Task: estimate the PET-OMat-S (machine-learned potential) result for tetragonal tungsten trioxide (space group P4̄2₁m).
Answer: volume per atom 14 A^3/atom
Experimentally, WO3 (P21/c) has a volume of 13.24 Å³/atom (diffraction).

Q: What does DFT (r2SCAN) give for trigonal cesium scandium molybdate (space group P3̄m1)?
A: The volume per atom is 20 A^3/atom.

Q: What does vdW-DF-cx give for hexagonal manganese zinc oxide MnZnO₂ (space group P6̄m2) (remark: not the ground state)?
A: The volume per atom is 12 A^3/atom.

Task: estimate the PET-OMAD-S (machine-learned potential) result for monoclinic Sc-Nb-Au-Cu compound Sc₂Nb₂AuCu (space group Cm).
Answer: volume per atom 18 A^3/atom

Task: estimate the CHGNet 0.3.0 (machine-learned potential) result for orthorhombic ordered Hf₀.₅Ti₀.₅Si (space group Pmc2₁) (+0.75% biaxial strain in the (001) plane).
Answer: volume per atom 16 A^3/atom

Q: What does MACE-MPA-0 (machine-learned potential) give for rhombohedral ordered Ge₀.₅Sn₀.₅N (space group R3̄m) (at 5 GPa)?
A: The volume per atom is 13 A^3/atom.

Task: estimate the DFT (LDA) result for trigonal Ag-Cu-Al compound Ag₅Cu₂Al₅ (space group P3m1).
Answer: volume per atom 15 A^3/atom

Task: estimate the DFT (PBEsol) result for rhombohedral Bi₃Sb₂Te₅ (space group R3̄m) (at 1.5 GPa).
Answer: volume per atom 30 A^3/atom

Q: What does DFT (PBEsol) give for ZnIn2Se4 (space group Aem2)?
A: The volume per atom is 26 A^3/atom.
Experiment gives ZnIn2Se4 (I-4) a volume of 26.60 Å³/atom (diffraction).

Task: estimate the DFT (PBEsol) result for orthorhombic palladium platinum germanide PdPt₅Ge₃ (space group Amm2).
Answer: volume per atom 15 A^3/atom

Q: What does PET-OMAD-S (machine-learned potential) give for rhombohedral calcium nitride chloride (space group R3̄m) (-3% uniaxial strain along [0001])?
A: The volume per atom is 18 A^3/atom.

Task: estimate the DFT (PBEsol) result for rock-salt hafnium nitride (space group Fm3̄m).
Answer: volume per atom 11 A^3/atom
When it is measured, the volume is 11.53 Å³/atom (diffraction).

Q: What does DFT (PBEsol) give for trigonal gallium aluminum nitride Ga₂AlN₃ (space group P3m1)?
A: The volume per atom is 11 A^3/atom.

Q: What does DFT (PBEsol) give for BeGeBi2 (space group R3m)?
A: The volume per atom is 28 A^3/atom.

Task: estimate the DFT (PBEsol) result for orthorhombic ordered Si₀.₅Ge₀.₅ (space group Imm2) (+1% biaxial strain in the (010) plane).
Answer: volume per atom 22 A^3/atom

Q: What does LAK give for zinc-blende SnC (space group F-43m)?
A: The volume per atom is 17 A^3/atom.

Task: estimate the DFT (PBEsol) result for hexagonal ordered Ta₀.₂₅Nb₀.₇₅C (space group P6̄m2).
Answer: volume per atom 13 A^3/atom

Task: estimate the GFN1-xTB (tight binding) result for In5AlP6 (space group P-4m2).
Answer: volume per atom 26 A^3/atom

Q: What does DFT (r2SCAN) give for HgCd4Te5 (space group I-4)?
A: The volume per atom is 35 A^3/atom.

Q: What does optB88-vdW give for 1T-hafnium disulfide?
A: The volume per atom is 22 A^3/atom.

Q: What does DFT (PBEsol) give for hexagonal ordered WGe₀.₅Si₀.₅ (space group P6̄m2)?
A: The volume per atom is 15 A^3/atom.

Q: What does DFT (PBEsol) give for tetragonal iron cobalt zinc carbide Fe₃Co₃Zn₂C₂ (space group P4mm) (+1% biaxial strain in the (001) plane)?
A: The volume per atom is 10 A^3/atom.

Task: estimate the DFT (PBEsol) result for rhombohedral lanthanum indium scandium oxide LaInSc₂O₆ (space group R3).
Answer: volume per atom 14 A^3/atom

Q: What does DFT (PBE) give for hexagonal Zn₃Cs₂N₂O (space group P6/mmm)?
A: The volume per atom is 31 A^3/atom.